Calculated properties

Compound	Symmetry	Case	Functional	Result	experimental value
ordered Sn0.25Ge0.75Se2	P-4	-	DFT (PBEsol)	lattice constant a 5.817 Å; lattice constant c 9.843 Å	-
ordered Cd0.5Zn0.5Te	P3m1	-	DFT (PBEsol)	volume 31.0 Å³/atom	-
NiCu2	Immm	(010) facet, thickness t = 14.1 Å	DFT (PBEsol)	calculated band gap 0.00 eV	-
K3AuO	Pm-3m	-	PW91	volume 29.7 Å³/atom	volume = 28.78 Å³/atom (diffraction)
GeCr2SiTe6	R3	-	rVV10	lattice constant a 6.939 Å; lattice constant c 20.66 Å	-
Hf2SSe2Te	Pm	freestanding sheet, layer count 1	r2SCAN+D3(BJ)	cleavage energy 0.31 J/m2	-
Ge4SSe2Te	Pm	neutral Te-on-S antisite, 32-atom cell	DFT-LDA	calculated widest gap near the Fermi level 0.438 eV; calculated gap between filled and empty levels 0.438 eV	-
Co2Ni2Cu	Immm	(001) facet, thickness t = 12.4 Å	EAM (force field)	surface energy 2.28 J/m2	-